Simulation summary

- HfTi4C2N3 (space group R3m): PBEsol atomic volume 10.0 Å^3/atom
- Gd3AlC (space group Pm-3m), (001) in-plane biaxial strain of +0.5%: PBE atomic volume 24.3 Å^3/atom
- InB7N8 (space group Imm2): PBE+D3(BJ) atomic volume 10.3 Å^3/atom
- LaZr3Si4 (space group Pm): PBE atomic volume 19.7 Å^3/atom
- ZnSiPAs (space group I212121): PBE atomic volume 20.7 Å^3/atom
- MgZnTe2 (space group P3m1): LAK atomic volume 32.5 Å^3/atom
- Hf2Cd (space group I4/mmm): PBE atomic volume 22.0 Å^3/atom
- Li2CuP (space group Fm-3m): PET-MAD-S 1.6 (machine-learned potential) atomic volume 12.2 Å^3/atom; vs experiment: Li2CuP (P-3m1): volume 13.68 Å³/atom (diffraction)
- K2TlBiCl6 (space group Fm-3m): PBEsol atomic volume 35.6 Å^3/atom
- SrAu2As2 (space group P4/nmm): PBE atomic volume 22.8 Å^3/atom
- ordered Mg0.5Zn0.5Se (space group R3m): PBEsol atomic volume 24.2 Å^3/atom
- rock-salt CsF (space group Fm-3m): LDA atomic volume 24.6 Å^3/atom; vs experiment: volume 27.11 Å³/atom (diffraction)
- Co3Pt2Si10 (space group I4/mmm): r²SCAN atomic volume 13.7 Å^3/atom
- CaF2-type nickel disilicide, under 3 GPa: PW91 atomic volume 13.3 Å^3/atom; vs experiment: NiSi2 (Fm-3m) at ambient pressure: volume 13.17 Å³/atom (diffraction)
- TaRhCo2 (space group P4/mmm), (100) in-plane biaxial strain of +0.75%: PET-OMat-S (machine-learned potential) atomic volume 13.1 Å^3/atom
- TiSiO4 (titanium orthosilicate) (space group F-43m): SevenNet-l3i5 (machine-learned potential) atomic volume 21.0 Å^3/atom